Simulation summary

Calculations on NaNbO2S in P4/mmm (at 5 GPa) with B3LYP+D3(BJ) yield a theoretical smallest direct gap of 2.107 eV.
Calculations on sulvanite NbCu3S4 in P-43m with GW (G0W0 from PBE) yield a theoretical smallest direct gap of 2.866 eV.
Calculations on rhombohedral CuCNTe in R3m with PBE+D3 yield a theoretical smallest direct gap of 1.531 eV.
With SCAN, we obtain for rhombohedral CaCN2 in R-3m (+1.2% uniaxial strain parallel to [11-20]) a theoretical smallest direct gap of 4.683 eV.
With PBEsol+D3, we obtain for tetragonal Al2BiLaO6 in P4_2/mcm (+0.5% uniaxial strain parallel to [100]) a theoretical smallest direct gap of 2.928 eV.
With HSE06@PBE, we obtain for orthorhombic Ga2InN3 in Cmc2_1 a theoretical smallest direct gap of 2.152 eV.
With PBE0@PBE, we obtain for rhombohedral HgMgSe2 in R3m (keeping the MgHgS2 lattice) a theoretical smallest direct gap of 2.091 eV.
Calculations on Cd3Hg3S5Se in P3m1 (-3% biaxial strain in the (0001) plane, other dimensions held) with revPBE yield a theoretical smallest direct gap of 0.154 eV.
Measurements on unstrained YNbO4 (C2/c) find a band gap of 4.1 eV (powder, absorption edge and luminescence excitation). With GW (G0W0 from PBE), we obtain for YNbO4 in P21 (-3% biaxial strain in the (001) plane, other dimensions held) a theoretical smallest direct gap of 4.082 eV.
Experimentally, SnO2 (P42/mnm) has a band gap of 3.6 eV (n-type). With WC, we obtain for tetragonal SnO2 in P4_2/nmc (keeping the ZrO2 lattice) a theoretical smallest direct gap of 0.820 eV.
With mBJ, we obtain for SnCdO2 in P4mm (on the lattice of SnZnO2) a theoretical smallest direct gap of 1.858 eV.
As measured, Si (phase not stated) has a smallest direct gap of 3.4 eV (4.2 K, at Γ point). With HSE, we obtain for lonsdaleite Si a theoretical smallest direct gap of 1.812 eV.
With HSE, we obtain for a sheet of GeO a theoretical smallest direct gap of 3.327 eV.
Measurements on unstrained FeSi (cubic FeSi (B20), P213) find a smallest direct gap of 0.07 eV (single crystal, 7 K, spectroscopic ellipsometry). With GW (G0W0 from PBE), we obtain for naquite (FeSi) (-1.5% uniaxial strain parallel to [111]) (remark: doubtful: the step to a band edge, which was taken from another method's bands, may not hold here) a theoretical smallest direct gap of 0.158 eV.
With RPBE, we obtain for orthorhombic Sn2Pb4Se4TeS in Amm2 (remark: doubtful: the gap is so narrow that the bands may be crossed or inverted) a theoretical smallest direct gap of 0.110 eV.
Calculations on trigonal Sn2GeSe6 in P-31m ((0001) plane strained biaxially by +1.2%) with GW (G0W0 from PBE) yield a theoretical smallest direct gap of 1.175 eV.
Experiment gives unstrained TaYBa2O6 (Fm-3m) a band gap of 4.6 eV (powder, diffuse reflectance). Calculations on double perovskite TaYBa2O6 in Fm-3m (+2% [110] uniaxial strain, lateral dimensions fixed) with HSE06@PBE yield a theoretical smallest direct gap of 5.051 eV.
With GGA-PBE, we obtain for Na3LiZn2S4 in Imm2 (+2.4% uniaxial strain along [100]) a theoretical smallest direct gap of 1.590 eV.
Calculations on GaAlSb2 in R3m with vdW-DF-C09 yield a theoretical smallest direct gap of 0.288 eV.
With HSE06@PBE, we obtain for monoclinic GeSi2N4 in Pm (-1% uniaxial strain parallel to [001]) a theoretical smallest direct gap of 5.216 eV.
Calculations on trigonal Ga3InTe4 in P3m1 (+0.5% uniaxial strain parallel to [1-100]) with PBE+D3(BJ) yield a theoretical smallest direct gap of 0.192 eV.
Calculations on monoclinic SnGe3Se2S2 in Pm ((001) plane strained biaxially by +3%) with DFT-LDA yield a theoretical smallest direct gap of 1.004 eV.
With HSE06@PBE, we obtain for monoclinic Al8GaInAs10 in Cm ((100) plane strained biaxially by +2%) a theoretical smallest direct gap of 1.589 eV.
When BiTeCl (P63mc) is measured, the band gap is 0.77 eV (an absorption edge that doping may raise slightly, at 5 K, by infrared transmission, on thin flakes). Calculations on hexagonal BiTeCl in P6_3mc ((0001) plane strained biaxially by -0.8%) with PBE0 yield a theoretical smallest direct gap of 2.493 eV.